formula	space group	case	method	remark	result	experiment
cubic K3Bi	-	-	SCAN	-	V/N 40 A^3/atom	K3Bi (P63/mmc): volume 45.17 Å³/atom (diffraction)
ordered Sn0.5Si0.5O2	P2_1/c	+2% uniaxial strain along [100]	TPSS	-	electron band mass 0.28 m₀	-
LaIrSi3	I4mm	-3% biaxial strain in the (001) plane	DFT-r2SCAN	-	strain perpendicular to the (001) plane 2.154 %	-
ordered Sn0.25Si0.75O2	C2/m	-	HSE06@PBE	-	computed direct gap E_g,dir 5.364 eV	-
SnGeO4	I41md	+3% biaxial strain in the (001) plane, other dimensions held	DFT-PBEsol	doubtful	static k value 55	-
HfWC	P3m1	-	PET-OMat-S (machine-learned potential)	-	formation energy from the elements -0.4 eV/atom	-
In2GaAlO6	P-6m2	+2% biaxial strain in the (11-20) plane, other dimensions held	DFT-PBEsol	-	⟨d_NN⟩ 1.992 Å; smallest first-neighbour distance of indium 2.204 Å; maximum distance from In to its first-shell neighbors 2.222 Å	-
YAlN2	P3m1	-	DFT-PBE	-	computed E_g 1.8 eV	-
Ca2Mg2OF6	Pmmn	-2% biaxial strain in the (001) plane	DFT-PBEsol	-	maximum distance from O to its first-shell neighbors 2.211 Å; strain perpendicular to the (001) plane 1.392 %	-
YNbO4	P-4m2	-	MACE-MPA-0+D3(BJ) (machine-learned potential)	-	lowest zone-center optical phonon frequency (negative if imaginary) -165.4 1/cm	-
ordered HfS0.25Se1.75	Cm	+1.2% biaxial strain in the (100) plane	LAK	-	computed direct gap E_g,dir 0.954 eV	-
tetragonal CaTiO3	I4/mcm	-1% biaxial strain in the (001) plane	PET-MAD-S 1.6 (machine-learned potential)	-	elastic strain energy 2.302 meV/atom; average in-plane stress (σ_xx + σ_yy)/2 (tensile > 0) -3.363 GPa	-
Ga3AlP3As	Cm	+1.6% biaxial strain in the (001) plane	GFN1-xTB (tight binding)	-	elastic strain energy 3.424 meV/atom; average in-plane stress (σ_xx + σ_yy)/2 (tensile > 0) 1.504 GPa	-
IrCuAl2	P4/mmm	-	DFT-PBEsol	without LO-TO splitting	highest optical phonon frequency at Γ 398 1/cm	-
ordered WSe0.5Te1.5	P-3m1	-	PBE+D3(BJ)	-	V/N 23 A^3/atom	-
ZrVFe	Amm2	-	DFT-PBE	-	unit-cell edge length a 8.144 Å; unit cell dimension b 5.132 Å; unit-cell edge length c 8.793 Å	-
matlockite-type SrFCl	-	-	rev-vdW-DF2	-	V/N 20 A^3/atom	volume 19.74 Å³/atom (diffraction)
YAl2N3	Cmc2_1	-	DFT-PBEsol	-	V/N 12 A^3/atom	-
Ge5Si	P-3m1	-	PET-MAD-S 1.6 (machine-learned potential)	-	V/N 22 A^3/atom	-
cubic NiCr2O4	-	+4.5% biaxial strain in the (001) plane	optB88-vdW	-	N(E) within ~0.4 eV of E_F 0.475 states/eV per atom; spin polarisation in the vicinity of the Fermi level 99.56 %; largest local magnetic moment (spin contribution) 2.661 Bohr magnetons	unstrained NiCr2O4 (Fddd): ordered moment 1.83 μB (for Ni, 2 K, neutron powder diffraction)
FePtNi2	Fm-3m	-	MACE-MPA-0 (machine-learned potential)	-	elastic tensor component C11 167.0 GPa; elastic tensor component C12 213.0 GPa; elastic tensor component C44 107.0 GPa	-
YbScSi2	Amm2	+1.5% biaxial strain in the (100) plane	DFT-PBE	-	V/N 21 A^3/atom	-
MoCoSi	F-43m	on the lattice of HfCoSi	DFT (LDA)	-	computed E_g 0.0 eV	-
ordered Ge0.75Si0.25O2	C2/m	+0.75% uniaxial strain along [100]	DFT-PBEsol	-	electron band mass 0.29 m₀	-